First-principles data

When AlCo2 in I4/mcm, #140 is calculated with r2SCAN meta-GGA, the net magnetization is 0.96 μB/atom.
We ran DFT (PBEsol) on GaY6Sb2 in P31m, #157 and found that its average DOS within approximately ±0.4 eV of the Fermi level is 1.381 states/eV per atom.
We ran r2SCAN meta-GGA on a B-on-C substitution in LiCO2 in P21/c, #14 (sublattice concentration 1/8) and found that its total spin moment per cell is 1 μ_B and its largest single-site spin moment (m_max) is 0.149 μ_B.
We ran r2SCAN meta-GGA on a Pb-on-Hf substitution in NbTa2HfC4 in R3m, #160 (sublattice concentration 1/4) and found that its cell parameter a is 3.194 Å, its lattice constant c is 31.68 Å, its ⟨dNN⟩ (dopant site, 6-fold coordination) is 2.395 Å and its relative change in volume per atom is 1.826 %.
We ran DFT (PBEsol) on a neutral Te-on-Zr antisite in Zr2N2Te in P-3m1 (30-atom cell, from the pure elements) and found that its energy of formation is 6.20 eV.
We ran MACE-MPA-0 (machine-learned potential) on Zr3W3N4 in C2 and found that its formation energy is -0.83 eV atom⁻¹.
When a neutral Zn vacancy (site 1 of 5) in Ca2NiZn7 in P-4m2 (30-atom cell) is calculated with DFT (PBEsol), the average DOS within approximately ±0.4 eV of the Fermi level is 0.445 states/eV per atom.
We ran r2SCAN meta-GGA on a neutral Zr vacancy in Zr3NO in R-3 (30-atom cell, from the pure elements) and found that its energy of formation is 3.23 eV.
When the AgCoZr4(110) surface in P4/mmm, #123 (6.8 Å thin film) is calculated with HSE12s, the average DOS within approximately ±0.2 eV of the Fermi level is 0.594 states/eV per atom and the largest single-site spin moment (m_max) is 1.934 μ_B.
We ran HSE06 hybrid DFT on the Al3Zn(110) surface in P4/mmm, #123 (8.0 Å thin film) (remark: doubtful: it includes the strain energy of another functional's geometry) and found that its E_surf is 1.01 J/m².
When a neutral In-on-Ga antisite in Zr2InGa2 in P4/mbm (30-atom cell) is calculated with r2SCAN+SOC, the average DOS within approximately ±0.4 eV of the Fermi level is 0.441 states/eV per atom.
We ran r2SCAN+SOC on a neutral Hf vacancy (site 3 of 3) in Hf6C5 in R-3m (33-atom cell, C-rich) (remark: doubtful: it includes the strain energy of another functional's geometry) and found that its energy of formation is 3.16 eV.
When Cd2BaK2Te4 in C2/m, #12 is calculated with HISS, the theoretical min. direct gap is 2.412 eV.
Experimentally, BaS2 (C2/c) has a volume of 29.04 Å³/atom (diffraction). We ran PET-OMAD-S+D3(BJ) (machine-learned potential) on barium disulfide in C2/c, #15 and found that its V/N is 27.2 Å3/atom.
When ordered Sr0.5Ca0.5F in R-3m, #166 is calculated with r2SCAN+SOC (remark: doubtful: it includes the strain energy of another functional's geometry), the formation energy is -3.11 eV atom⁻¹.
We ran HSE06 hybrid DFT on a Ta-on-vanadium substitution in AuPdV2S4 in P-3m1, #164 (sublattice concentration 1/8) and found that its average DOS within approximately ±0.4 eV of the Fermi level is 0.238 states/eV per atom.
When Al substituting for Ge (site 2 of 3) in LaPtGe3 in P2/m (16.7% Al) is calculated with LAK, the average DOS within approximately ±0.4 eV of the Fermi level is 0.352 states/eV per atom.
We ran HISS on the CdBaS2(001) surface in Pnma, #62 (13.8 Å thin film) and found that its theoretical energy gap is 3.48 eV.
When the Ga2In2BAs5(11-20) surface in R3m, #160 (8.0 Å thin film) is calculated with DFT-LDA, the theoretical energy gap is 0.75 eV.
We ran r2SCAN meta-GGA on the (100) surface of SrPtAuSn2 in P4/nmm (9.4 Å film) (remark: doubtful) and found that its average DOS within approximately ±0.2 eV of the Fermi level is 0.505 states/eV per atom.
When a sheet of AcFBrI is calculated with HSE06 hybrid DFT (remark: doubtful), the ionization potential is 7.37 eV.
When a neutral vanadium vacancy (site 3 of 3) in Al2V3HfC2 in P3m1, #156 (32-atom host supercell, chemical potentials taken from the elemental phases) is calculated with DFT (PBEsol), the energy of formation is 4.09 eV.
When AlPSiS in P3m1 is calculated with rVV10, the stiffness matrix element C13 is 13.03 GPa, the stiffness matrix element C33 is 34.23 GPa, the stiffness matrix element C44 is 7.60 GPa and the Poisson's ratio νH in the Hill approximation is 0.259.
We ran r2SCAN meta-GGA on SrHOI in P63mc, #186 and found that its cell parameter a is 4.277 Å and its lattice constant c is 11.51 Å.